Simulation summary

compound & symmetry & case & experimental value & theory & remark & result \\
\hline
BaScSiF & #129 & - & - & DFT-LDA & - & volume 23 Å3/atom \\
Hf2TaWNi2Si6 & #8 & - & - & r²SCAN & - & mean Ta-site bond distance (CN = 10) 2.630 angstrom \\
Fe3MnNi12 & #123 & - & - & r²SCAN & - & compression modulus 205 GPa \\
Rb2LaInO4 & P2/m & on the lattice of Rb2LaYO4 & - & GGA-PBEsol & - & calculated band-gap energy 1.6 eV \\
Zr4CuZnGa2 & R-3m & - & - & vdW-DF3-opt1 & doubtful: it includes the strain energy of another functional's geometry & formation enthalpy -0.4 eV/atom \\
Mg2ZrTaN4 & #74 & ordered, space group Imma, 62% unlike pairs & - & HSE & doubtful: it includes the strain energy of another functional's geometry & formation enthalpy -1.3 eV/atom \\
MnPtFe6 & P-6m2 & - & - & r²SCAN & - & calculated density 9.299 g/cm³; mean nearest-neighbour distance 2.563 angstrom; unit-cell edge length a 5.244 angstrom; c-axis lattice parameter 4.387 angstrom; mean Mn-site bond distance (CN = 12) 2.647 angstrom \\
Tl2LiCrH6 & #164 & - & - & GGA-PBEsol & - & calculated density 6.305 g/cm³; mean nearest-neighbour distance 1.942 angstrom; unit-cell edge length a 5.377 angstrom; c-axis lattice parameter 4.982 angstrom; mean Tl-site bond distance (CN = 18) 3.029 angstrom \\
Ti3CoPd2Ge3 & #38 & - & - & WC & doubtful: it includes the strain energy of another functional's geometry & formation enthalpy -0.7 eV/atom \\
Hf4Fe2IrRh & #123 & - & - & N12 & - & D(E) averaged from about 0.2 eV below to about 0.2 eV above EF 0.628 states/eV per atom; electron spin polarization in an energy window around EF 34.18 %; largest on-site spin moment 1.123 μ_B \\
In5Ga3Te4Se4 & #156 & P = 4 GPa & - & r2SCAN+D3(BJ) & - & calculated band-gap energy 0.5 eV \\
CrRuFe2 & #123 & uniaxially strained by +2.4% along [110], zero transverse strain & - & GGA-PBEsol & doubtful & net spin moment 0.4 μ_B/atom \\
In2Al3PAs4 & #44 & (001) plane strained biaxially by +3% & - & GGA-PBEsol & - & longest Al–neighbour distance in the first coordination sphere 2.503 angstrom; strain along the (001) plane normal -3.382 % \\
C15H7Cl2N4O2 & P21/c & at 2 GPa & C15H7Cl2N4O2 (P21/c): a = 6.872 Å (single crystal, 293 K, single-crystal X-ray diffraction, on the paper's own axes) & r2SCAN+D3(BJ) & - & unit-cell edge length a 6.349 angstrom; lattice constant b 9.896 angstrom; c-axis lattice parameter 20.25 angstrom; calculated density 1.850 g/cm³; mean nearest-neighbour distance 1.216 angstrom; minimum first-shell coordination distance d_min of O 1.233 angstrom \\
CsRbCa2P2 & #99 & - & - & vdW-DF3-opt1 & - & calculated band-gap energy 1.4 eV \\
Mn4Fe2PtNi3 & #99 & - & - & GGA-PBEsol & - & net spin moment 1.4 μ_B/atom \\